DFT results

[DFT-r2SCAN] α-Ti (space group No. 194), under biaxial strain of -2.4% in the (0001) plane, other dimensions fixed: lowest optical-branch frequency at the BZ center (negative for an imaginary mode) = 140.9 cm-1, basal-plane ρe-ph at 300 K = 42.10 micro-ohm cm, phonon-limited electrical resistivity ρc at 300 K = 38.28 micro-ohm cm, electron-phonon coupling parameter = 0.507, electronic mean free path at T = 300 K = 3.271 nm [measured: unstrained Ti (P63/mmc): resistivity 48 μΩ cm (single crystal, along c, 273 K), electron–phonon coupling constant 0.38 (empirical, from tunnelling, Tc and specific heat); unstrained Ti (α, hexagonal close-packed, P63/mmc): resistivity 45.35 μΩ cm (single crystal, in the basal plane, 298 K)]